DFT results

At the MS2 level, CoFeCrSi (space group F-43m) (remark: doubtful) shows a net spin moment of 0.8 μB/atom. Measurements on CoFeCrSi (alloy, Fm-3m) find a saturation moment per atom of 0.705 μB (saturation magnetization).
According to PBEsol, chalcopyrite ZnGeN2 has a static dielectric constant κ of 11.
According to BLYP+D3(BJ)+SOC, NaCdIrH6 (space group F-43m) has an atomic volume of 9 Å³ per atom.
At the r²SCAN+rVV10 level, YSc2Al3N6 (space group P-3m1) shows an atomic volume of 10 Å³ per atom.
At the r2SCAN level, ZrHf2S4Te2 (space group P3m1) (P = 2 GPa) shows a DOS within ~0.2 eV of EF of 0.196 states/eV per atom.
According to r²SCAN+D3(BJ)-ATM, orthorhombic NbKO3 (sheared by +2.25% between the [001] and [100] axes) has a strain energy per atom of 1.637 meV per atom and a shear stress component of 1.928 GPa.
At the HSE06 level, ScSeH (space group P-6m2) shows an atomic volume of 14 Å³ per atom.
According to PBEsol, TlAgS (space group P-6m2) (remark: without LO-TO splitting) has a highest optical phonon frequency at Γ of 226 cm^-1.
At the LDA level, Co3Ag2Ru3 (space group P3m1) (remark: not the ground state; doubtful: it includes the strain energy of another functional's geometry) shows a formation energy of 0.3 eV atom⁻¹.
At the r2SCAN level, CaNi4O8 (space group R-3m) (-0.5% uniaxial strain along [0001]) shows a strain averaged over the two transverse directions of 0.060 %.
According to PBEsol, Cu2MgBaP2 (space group P-3m1) ((11-20) biaxial strain, ε∥ = +1%, ε⊥ = 0) (remark: without LO-TO splitting) has a highest optical phonon frequency at Γ of 273 cm^-1.
According to rVV10, Sn3GeS6Se2 (space group P3m1) has a calculated minimum direct band gap of 0.519 eV.
According to PBEsol+D3, F (space group R-3m) (at 1.5 GPa) (remark: without LO-TO splitting) has a highest optical phonon frequency at Γ of 1004 cm^-1.
At the PET-OMAD-S (machine-learned potential) level, InBPAs (space group Pmm2) (remark: without LO-TO splitting) shows a highest optical phonon frequency at Γ of 770 cm^-1.
At the PET-OMAD-S (machine-learned potential) level, Ir2LaBaGe2 (space group P4mm) shows a Voigt–Reuss–Hill shear modulus of 38.97 GPa, a VRH Young's modulus of 96.89 GPa, an elastic stiffness c11 of 151.5 GPa, an elastic stiffness c12 of 43.59 GPa, an elastic stiffness c13 of 38.88 GPa and an elastic stiffness c33 of 66.73 GPa.
According to LDA, Cs2K2SSe (space group P4mm) has an atomic volume of 35 Å³ per atom.
According to r2SCAN, zinc-blende HgSe (space group F-43m) (-2% biaxial strain in the (111) plane) has a lowest zone-center optical phonon frequency (negative if imaginary) of 120.6 cm^-1.
At the PBEsol level, CuHf (space group Pmma) shows an atomic volume of 16 Å³ per atom.
At the HSE06 level, SmIr2Sn2 (space group I4/mmm) shows a DOS within ~0.2 eV of EF of 0.303 states/eV per atom, a spin polarization ratio near the Fermi energy of 22.89 % and a maximum local spin moment of 5.904 μB.
According to HSE03, L12 GaFe3 (under biaxial strain of -2% in the (001) plane) (remark: without LO-TO splitting) has a highest optical phonon frequency at Γ of 279 cm^-1.
According to HSE06, Ga2CaSe2Te2 (space group C2) has a calculated Eg of 2.7 eV.
At the Stillinger-Weber (force field) level, Cd2Hg4STe5 (space group P3m1) (+1% uniaxial strain along [1-100]) (remark: without LO-TO splitting) shows a highest optical phonon frequency at Γ of 308 cm^-1.
At the LDA level, PdLaSb (space group F-43m) shows a hole effective mass mh* harmonically averaged over directions of 0.189 mₑ, a Voigt–Reuss–Hill shear modulus of 38.17 GPa, a VRH Young's modulus of 100.9 GPa, an elastic stiffness c11 of 163.9 GPa and an elastic stiffness c12 of 59.56 GPa.
According to r2SCAN, HgCdC4N4Se2S2 (space group C2) (remark: doubtful: two programs disagree under PBEsol) has a b-axis length of 4.433 Å.
At the MS1 level, AuMgKSe2 (space group P2/c) shows a formation energy of -1.0 eV atom⁻¹.
At the HSE06 level, TiRb2Cl4Br2 (space group I4/mmm) shows a formation energy of -1.9 eV atom⁻¹.
According to r2SCAN, Mg7Ga (space group Fm-3m) has a DOS within ~0.2 eV of EF of 0.403 states/eV per atom.
At the CAM-B3LYP+SOC level, SnNa2TeO6 (space group R-3) shows an atomic volume of 11 Å³ per atom. As measured, SnNa2TeO6 (P21/c) has a volume of 11.35 Å³/atom (diffraction).
At the r2SCAN level, GaInNAs (space group R3m) (under biaxial strain of -2% in the (0001) plane) shows an average in-plane stress (σxx + σyy)/2 (tensile > 0) of -3.763 GPa.
According to rev-vdW-DF2, AlRbPH (space group P63mc) (under biaxial strain of +1.5% in the (0001) plane) has a strain energy per atom of 3.171 meV per atom and an average in-plane stress (σxx + σyy)/2 (tensile > 0) of 1.518 GPa.
According to PBEsol, In2AlCo4Ge (space group Pmmm) (under biaxial strain of +1.5% in the (001) plane) (remark: without LO-TO splitting) has a highest optical phonon frequency at Γ of 281 cm^-1.
At the LAK level, B1 GeC shows an atomic volume of 10 Å³ per atom.